| Formula | Space group | Case | measured | Functional | Remark | Result |
|---|---|---|---|---|---|---|
| VCsAs<sub>2</sub>O<sub>7</sub> | C2 | - | - | GGA-PBEsol | - | maximum site-projected spin moment 1.754 Bohr magnetons |
| VTiO<sub>4</sub> | Pmc2<sub>1</sub> | - | - | PBEsol+U | - | maximum site-projected spin moment 1.048 Bohr magnetons |
| AgCrP2S6 | P2/c | +2.4% uniaxial strain along [001] | - | r²SCAN+rVV10 | not the ground state | maximum site-projected spin moment 3.048 Bohr magnetons; E<sub>strain</sub> 3.427 meV/atom; uniaxial tensile stress (negative in compression) 2.323 GPa |
| Li3CrH6 | C2/m | - | - | PBEsol+SOC | - | maximum site-projected spin moment 2.812 Bohr magnetons; magnitude of the largest atomic orbital magnetic moment 0.014 Bohr magnetons |
| FeCuBr<sub>2</sub>I<sub>2</sub> | P1 | +2% biaxial strain parallel to (001), zero out-of-plane strain | - | HSE06 hybrid DFT | - | maximum site-projected spin moment 3.933 Bohr magnetons; E<sub>strain</sub> 0.772 meV/atom; direction-averaged in-plane stress σ<sub>ip</sub> (positive for tension) 0.159 GPa |
| Al<sub>4</sub>CoCdO<sub>8</sub> | F-43m | - | - | HSE06 hybrid DFT | - | maximum site-projected spin moment 2.703 Bohr magnetons |
| C<sub>12</sub>H<sub>12</sub>Br<sub>2</sub>Cl<sub>2</sub>CuN<sub>2</sub> | P-1 | - | - | HSE06+D3(BJ) | - | maximum site-projected spin moment 0.617 Bohr magnetons |
| WMnSr<sub>2</sub>O<sub>6</sub> | P2<sub>1</sub>/c | +0.8% equibiaxial strain in (100) | unstrained WMnSr2O6 (P21/c): ordered moment 4.54 μB (for Mn, 2.4 K, neutron powder diffraction) | r²SCAN+rVV10 | not the ground state | maximum site-projected spin moment 4.304 Bohr magnetons; E<sub>strain</sub> 1.243 meV/atom; direction-averaged in-plane stress σ<sub>ip</sub> (positive for tension) 1.944 GPa |
| TaNiSr<sub>2</sub>O<sub>6</sub> | Fm-3m | ferromagnetic configuration | - | HSE06 hybrid DFT | - | maximum site-projected spin moment 1.210 Bohr magnetons |
| MnPdSeS3 | Cm | +1.6% uniaxial strain along [010] | - | SCAN+rVV10 | - | maximum site-projected spin moment 3.135 Bohr magnetons; E<sub>strain</sub> 1.742 meV/atom; uniaxial tensile stress (negative in compression) 1.712 GPa |
| double perovskite OsLa<sub>2</sub>LiO<sub>6</sub> | - | - | ordered moment 1.81 μB (for Os, at 3.5 K, by neutron diffraction, on a powder) | HSE06 hybrid DFT | - | maximum site-projected spin moment 2.140 Bohr magnetons |
| CoRh<sub>4</sub>Si<sub>2</sub> | R-3m | up-up-down magnetic order | - | HSE06 hybrid DFT | - | maximum site-projected spin moment 2.233 Bohr magnetons |
| MnZnY<sub>2</sub>O<sub>6</sub> | C2/m | antiferromagnetic order between adjacent (001) planes | - | HSE06 hybrid DFT | - | maximum site-projected spin moment 2.927 Bohr magnetons |
| trirutile copper(II) tantalate | - | - | - | GGA-PBEsol | - | maximum site-projected spin moment 0.615 Bohr magnetons |
| MnUSr<sub>2</sub>O<sub>6</sub> | Fm-3m | - | - | GGA-PBEsol | - | maximum site-projected spin moment 3.313 Bohr magnetons |
| RuTi<sub>3</sub> | Fm-3m | under 10 GPa | - | HSE06 hybrid DFT | - | maximum site-projected spin moment 1.370 Bohr magnetons |
| rutile vanadium(IV) oxide | P4<sub>2</sub>/mnm | +−+− spin arrangement | - | GGA-PBEsol | doubtful | maximum site-projected spin moment 0.000 Bohr magnetons |
| GaRh<sub>2</sub>Mn | Fm-3m | parallel magnetic moments | - | DFT-LDA | - | maximum site-projected spin moment 3.300 Bohr magnetons |
| Ag<sub>3</sub>Pt<sub>4</sub>Ni | P3m1 | - | - | MS-B86bl | doubtful | maximum site-projected spin moment 0.986 Bohr magnetons |
| IrBa<sub>3</sub>O<sub>6</sub> | C2/m | -1.2% equibiaxial strain in (010) | - | r2SCAN meta-GGA | - | maximum site-projected spin moment 1.651 Bohr magnetons; E<sub>strain</sub> 2.672 meV/atom; direction-averaged in-plane stress σ<sub>ip</sub> (positive for tension) -1.970 GPa |
| MoV<sub>2</sub>Se<sub>4</sub>Te<sub>2</sub> | P3m1 | - | - | r2SCAN meta-GGA | - | maximum site-projected spin moment 1.184 Bohr magnetons |
| ZnCoBa<sub>2</sub>O<sub>2</sub>S<sub>2</sub> | P3m1 | +1.2% equibiaxial strain in (0001) | - | LAK | - | maximum site-projected spin moment 2.554 Bohr magnetons |
| CrCdKBr<sub>6</sub> | P312 | - | - | PBEsol+SOC | - | maximum site-projected spin moment 2.910 Bohr magnetons; magnitude of the largest atomic orbital magnetic moment 0.019 Bohr magnetons |
| Ni<sub>7</sub>LaO<sub>12</sub> | Im-3 | under 6 GPa | - | HSE06 hybrid DFT | - | maximum site-projected spin moment 1.110 Bohr magnetons |